Computed values

face-centered cubic lanthanum | r²SCAN | volume 37.2 Å³/atom; vs lab value: volume = 37.03 Å³/atom (diffraction)